Calculated properties

[DFT-PBE] SrCaPb2O6 in No. 123, with the lattice vectors of SrCaZr2O6: density of states within about 0.2 eV of the Fermi energy = 0.048 states/eV per atom
[PBE+D3] GaP in R-3m: computed Eg (direct) = 1.162 eV; vs measured: GaP (F-43m): smallest direct gap = 2.9 eV (extrapolated to 0 K, photoconductivity)
[DFT-PBEsol] Al3P2As in No. 44, -1.5% uniaxial deformation along [001]: total energy per atom referenced to zero strain = 1.163 meV per atom, longitudinal stress in uniaxial tension (+) or compression (−) = -1.131 GPa
[PW91] rock-salt ZrN in No. 225: average volume per atom = 12.2 Å^3/atom; vs measured: volume = 11.99 Å³/atom (diffraction)
[DFT-r2SCAN] Ba2TiSnO6 in No. 123, biaxially strained by +2.4% in the (001) plane: lattice constant a = 5.882 angstrom, lattice parameter c = 4.017 angstrom, ρ = 6.420 g/cm^3, mean nearest-neighbor separation = 2.193 angstrom, shortest Ba–neighbor distance in the first coordination shell = 2.891 angstrom, longest Ba bond length in the first coordination shell = 2.941 angstrom
[DFT-r2SCAN] Pb3Hf2S7 in I4/mmm: conduction-band effective mass = 0.29 m0
[DFT (LDA)] CuNiO4, 2D form, strained +3% along both in-plane axes: net spin moment = 0.00 Bohr magnetons per atom
[DFT-PBE] WS2, 2D form, uniaxial Δa/a0 = +0.5%, with a the shortest lattice vector (remark: without LO-TO splitting): highest phonon wavenumber at q = 0 (without LO–TO splitting) = 421 cm-1